According to PBEsol, tetragonal Si2TiO6 in No. 139 (remark: doubtful: the gap is so narrow that the bands may be crossed or inverted) has a computed E_g^dir of 0.061 eV.
At the rSCAN level, orthorhombic TiCaO3 in No. 74 (remark: doubtful) shows a harmonic mean of the directional hole effective masses of 1.885 m_e.
According to LDA, delta-ZrH2 (remark: doubtful: the average over energy may be far from the value at the Fermi level itself, and can even change the other way) has a density of electronic states g(E) within roughly 0.2 eV on either side of the Fermi level of 0.451 states/eV per atom.
According to PBEsol, a sheet of GaSbSe2Te (remark: without LO-TO splitting) has an ω_max(Γ) of 218 cm-1.
According to MACE-MPA-0 (machine-learned potential), cubic GeTe (+3% biaxial strain in the (001) plane) has a mean atomic volume of 28.7 Å³/atom. As measured, unstrained GeTe (Fm-3m) has a volume of 27.16 Å³/atom (diffraction).
At the PBE level, orthorhombic MnPdCoFe in No. 47 shows a total magnetic moment per atom of 2.14 μB per atom.
At the PBE level, a two-dimensional crystal of PbGeCTe (-2% biaxial strain in its plane) (remark: doubtful) shows a density of electronic states g(E) within roughly 0.2 eV on either side of the Fermi level of 0.233 states/eV per atom.
According to GW (G0W0 from PBE), cubic PbCsBr3 has a computed VBM–CBM gap of 2.50 eV.